First-principles data

With PET-OMat-S (machine-learned potential), we obtain for AlK2O2F in No. 164 a V/N of 13.2 Å³/atom. Calculations on Cu3Ir in No. 47 with AM05 yield a K_0 of 206 GPa. With GGA-PBEsol, we obtain for BaMg3O4 in Pm-3m a K_0 of 111 GPa. With GGA-PBEsol, we obtain for ZrLiRb2OF5 in No. 107 (remark: doubtful) a hole effective mass (harmonic mean over directions) of 2.682 mₑ. With MACE-MPA-0 (machine-learned potential), we obtain for LaCu2BiO2Se2 in P4mm (+1% biaxial strain in the (100) plane) a V/N of 18.4 Å³/atom. Calculations on BiNbHf2 in No. 123 with HISS yield a theoretical band gap of 0.00 eV. With PET-OMat-S+D3(BJ) (machine-learned potential), we obtain for Ag2KCs3P2 in No. 6 (remark: without LO-TO splitting) an ω_max(Γ) of 283 cm^-1. With HSE, we obtain for InNiPdTi in No. 216 (remark: without LO-TO splitting) an ω_max(Γ) of 204 cm^-1. With BLYP, we obtain for AuGeAs2 in No. 12 (at 20 GPa) a min. optical phonon freq. at Γ (imag. as negative) of 59.94 cm^-1. With optB88-vdW, we obtain for Cs2SeI4 in No. 139 (remark: doubtful) a hole effective mass (harmonic mean over directions) of 4.227 mₑ. Calculations on TaGe in No. 62 with GGA-PBEsol yield a V/N of 16.3 Å³/atom. With GGA-PBEsol, we obtain for WZn3N4 in No. 121 (-1% biaxial strain in the (100) plane) an E(ε) − E(0) of 1.839 meV per atom and a ⟨σ_∥⟩ (tension positive) of -1.970 GPa. With GGA-PBEsol, we obtain for MgCaAsO4F in No. 15 (at 4 GPa) a theoretical band gap of 4.40 eV. Calculations on NbZrGe2Sb2 in No. 99 with rev-vdW-DF2 yield a min. optical phonon freq. at Γ (imag. as negative) of 95.14 cm^-1. Calculations on baddeleyite-type NbNO in P21/c with B3PW91 yield a theoretical E_g (direct) of 3.227 eV. When NbNO (P21/c) is measured, the band gap is 2.1 eV (film). With r2SCAN+D3(BJ)-ATM, we obtain for α-PbO2-type silica a mean high-frequency relative permittivity of 3.310 and an isotropically averaged refractive index n(λ → ∞) of 1.819. When SiO2 (amorphous) is measured, the electronic permittivity is 2.25. When SiO2 (quartz, P3121) is measured, the refractive index is 1.553 (at 589.3 nm, 293 K). Calculations on PbMn4Nb in No. 216 with WC yield a theoretical band gap of 0.00 eV. With GGA-PBEsol, we obtain for Ge3SeTe2 in No. 156 (+2.4% biaxial strain in the (0001) plane, other dimensions held) an E(ε) − E(0) of 11.10 meV per atom and a ⟨σ_∥⟩ (tension positive) of 2.851 GPa. With GGA-PBEsol, we obtain for CaCuNiP2 in I-4m2 an electron-phonon resistivity at 300 K of 12.2 μΩ-cm. With SCAN+rVV10, we obtain for Fe2Pt2Ga in C2/m (remark: doubtful: it relaxed to a cell whose proportions differ from the given one's by over 8%) a net magnetic moment μ of 1.29 μB/atom. With HSE, we obtain for Fe4MgCaO6 in No. 12 a highest Γ-point phonon frequency of the simulation cell of 531.6 cm^-1 and a highest spin moment of any atom of 3.605 μ_B. With AK13, we obtain for In2Li2Se3Te in No. 5 a mean high-frequency relative permittivity of 4.914 and an isotropically averaged refractive index n(λ → ∞) of 2.217. With rigid-ion Morse (force field), we obtain for calcium zirconate in No. 148 a V/N of 13.9 Å³/atom. Measurements on CaZrO3 (Pm-3m) find a volume of 12.99 Å³/atom (diffraction). Calculations on diiron silicide in No. 164 (+1% biaxial strain in the (0001) plane, other dimensions held) with GGA-PBEsol yield a min. optical phonon freq. at Γ (imag. as negative) of 214.7 cm^-1.